Computed values

B1 Fe2 Sb1 (No. 4), (001)-plane biaxial strain: +2.25% by MACE-MPA-0 (machine-learned potential) -> energy difference ΔE with respect to the unstrained lattice 6.643 meV/atom, average in-plane stress (tensile positive) 3.353 GPa
B2 O7 Sr1 Ti2 (No. 155), -1.5% [11-20] uniaxial strain by PBEsol -> net spin moment 0.17 μB per atom
La2Zr2O7 pyrochlore, -2.4% [001] uniaxial strain by PBEsol -> mean atomic volume 13.9 Å3/atom; vs experiment: unstrained La2Zr2O7 (Fd-3m): volume 14.26 Å³/atom (diffraction)
YNbSe4 (yttrium niobium selenide) (No. 115) by MACE-MPA-0 (machine-learned potential) (remark: doubtful) -> lowest optical-branch frequency at the BZ center (negative for an imaginary mode) -44.39 1/cm
Pb2 S1 Se1 (No. 59) by PBEsol -> E_form -0.54 eV/atom
TiFeCoNi intermetallic (No. 25), with the lattice vectors of MnFeCoNi by r2SCAN (remark: doubtful) -> calculated band gap 0.00 eV
Mg4HfN4 (magnesium hafnium nitride) (No. 215) by r²SCAN+rVV10 -> conduction-band effective mass 0.44 m_0
Pd1 Se1 Te1 (No. 156) by PBE+D3(BJ) -> electronic DOS in a window of about ±0.2 eV centered on the Fermi energy 0.484 states/eV per atom
C4 Ge1 Si5 (No. 8), under +2.25% shear between [100] and [010] by PBEsol -> electronic DOS in a window of about ±0.2 eV centered on the Fermi energy 0.116 states/eV per atom
LaScAlN3 (lanthanum scandium aluminum nitride) (No. 156), with the lattice vectors of YScAlN3 by r2SCAN -> average nearest-neighbour interatomic distance 2.203 angstrom, average distance from the La site to its 6 nearest neighbors 2.450 angstrom
rock-salt ZrN (Fm-3m), at 7.5 GPa by r2SCAN -> mean atomic volume 11.7 Å3/atom; vs experiment: ZrN (Fm-3m) at ambient pressure: volume 11.99 Å³/atom (diffraction)
Ge1 O4 Zr1 (No. 31) by PBE -> mean atomic volume 11.4 Å3/atom; vs experiment: Ge1 O4 Zr1 (I41/a): volume 10.41 Å³/atom (diffraction)
SnTiO4 (tin titanium oxide) (No. 164) by PBEsol -> mean atomic volume 26.4 Å3/atom
Li1 O6 Sb1 Zr2 (No. 123) by MACE-MPA-0 (machine-learned potential) (remark: without LO-TO splitting) -> highest-frequency Γ mode without LO–TO splitting 774 1/cm
As1 Ga1 In4 P4 (No. 44) by GFN1-xTB (tight binding) -> elastic Debye temperature θD 258.5 K
CdSnN2 (cadmium tin nitride) (No. 115) by PBE -> calculated band gap 0.00 eV